DFT results

Cu2In in Fd-3m, no. 227; PET-OMat-S (machine-learned potential); lowest ω_opt(Γ) (< 0 if imaginary): 73.27 1/cm
KGaGe in P6_3/mmc, no. 194; HSE06; me*: 0.32 mₑ
CdSn2Se2Te in P3m1, no. 156, (0001) plane strained biaxially by -3%; PBEsol (remark: without LO-TO splitting); highest-frequency Γ mode without LO–TO splitting: 154 1/cm
yttrium orthoaluminate in R-3c, no. 167, (0001) plane strained biaxially by -1.2%; r2SCAN; cell volume per atom: 10 Å3/atom [measured: unstrained YAlO3 (P63/mmc): volume 12.34 Å³/atom (diffraction)]
TaMo5Rh2 in P-4m2, no. 115; r2SCAN; density: 11.59 g/cm^3; average nearest-neighbor distance: 2.549 Å; cell parameter a: 4.966 Å; unit-cell edge length c: 5.033 Å; mean bond length between the Mo site and its 14 nearest neighbours: 2.900 Å
NbPt2 in I4/mmm, no. 139; HSE06; DOS within ~0.2 eV of EF: 0.346 states/eV per atom; mean magnitude of the group velocity on the Fermi surface: 5.996 10⁵ m/s; G_VRH: 86.70 GPa; E_VRH: 234.4 GPa; C11: 323.2 GPa; C12: 272.0 GPa
PbBrI in R-3m, no. 166, pressurized to 1 GPa; r²SCAN+D3(BJ) (remark: without LO-TO splitting); highest-frequency Γ mode without LO–TO splitting: 141 1/cm
In2AlGaS4 in Cm, no. 8, (010) plane strained biaxially by +1%; r2SCAN (remark: without LO-TO splitting); highest-frequency Γ mode without LO–TO splitting: 459 1/cm
VNi in P2_1/m, no. 11, -1.6% uniaxial strain parallel to [010]; OFR2; cell volume per atom: 11 Å3/atom
MoBr6 in R-3, no. 148, pressurized to 4 GPa; rVV10; lowest ω_opt(Γ) (< 0 if imaginary): 64.86 1/cm
Ta2Ni4Al3Ga3 in I4/mmm; HSE06; cell volume per atom: 13 Å3/atom
chalcopyrite magnesium silicon arsenide in I-42d, no. 122, (001) plane strained biaxially by +3%; SevenNet-l3i5+D3(BJ) (machine-learned potential); lowest ω_opt(Γ) (< 0 if imaginary): 73.82 1/cm